Calculations on rhombohedral ordered GaTe0.5Se0.5 [No. 160] with PET-OMat-S+D3(BJ) (machine-learned potential) yield a compression modulus of 29 GPa. Calculations on hexagonal Nb3Te4 [No. 176] with PET-MAD-S 1.6 (machine-learned potential) yield a compression modulus of 54 GPa. Measurements on it find a bulk modulus of 70 GPa (synchrotron powder X-ray diffraction in a diamond anvil cell). With PET-OMat-S (machine-learned potential), we obtain for cubic TiAgAl2 [No. 225] a compression modulus of 98 GPa. Calculations on trigonal GaB2AsSb2 [No. 156] with MACE-MPA-0 (machine-learned potential) (remark: doubtful: it relaxed to a cell whose proportions differ from the given one's by over 8%) yield a compression modulus of 79 GPa. Calculations on CsCl-type ZrRh with PBEsol yield a compression modulus of 181 GPa. With PET-MAD-S 1.6 (machine-learned potential), we obtain for tetragonal YAlN2 [No. 123] a compression modulus of 175 GPa. Calculations on rhombohedral InAlO3 [No. 161] with MACE-MPA-0 (machine-learned potential) yield a compression modulus of 167 GPa. With Stillinger-Weber (force field), we obtain for Cd3Zn3S5Se [P3m1] a compression modulus of 75 GPa.